Computed values

Task: estimate the GFN1-xTB (tight binding) result for niobium disulfide (space group R-3m, rhombohedral) (remark: without LO-TO splitting).
Answer: highest-frequency Γ mode without LO–TO splitting 355 cm-1
In experiments on NbS2 (3-layer polytype, R3m), the highest zone-centre phonon is 450 cm⁻¹ (Raman spectroscopy).